Computed values

[GGA-PBEsol] LiCuGa2S4 (Aem2): energy per atom referenced to the I-4 atomic arrangement = 42.80 meV/atom
[CHGNet 0.3.0 (machine-learned potential)] cubic CsPbBr3 (Pm-3m), -1% uniaxial strain along [110]: cell volume per atom = 43.8 Å^3/atom [experimental value: unstrained CsPbBr3 (Pm-3m): volume 40.45 Å³/atom (diffraction)]
[GW (G₀W₀@PBE)] ruthenium monosilicide (F-43m): theoretical lowest direct band-gap energy E_dir = 0.657 eV [experimental value: RuSi (P213): band gap 0.26 eV (electrical transport)]
[GLLB-SC] silver(III) oxide (Fdd2), +0.8% uniaxial strain along [001]: theoretical electronic band gap = 1.34 eV
[r²SCAN] AlGaIn2N4 (Ama2): cell volume per atom = 13.1 Å^3/atom
[GGA-PBEsol] AgCl6Cs2Y (Fm-3m), +2% biaxial strain in the (001) plane: electron effective mass = 0.37 m_e
[PBE+D3(BJ)] scandium(III) selenide (R-3m): theoretical lowest direct band-gap energy E_dir = 1.716 eV [experimental value: Sc2Se3 (Fddd): band gap 2.13 eV]
[r2SCAN+rVV10] FeHf (P-6m2): electronic DOS in a window of about ±0.4 eV centered on the Fermi energy = 0.577 states/eV per atom, max. atomic spin moment m_s = 2.227 Bohr magnetons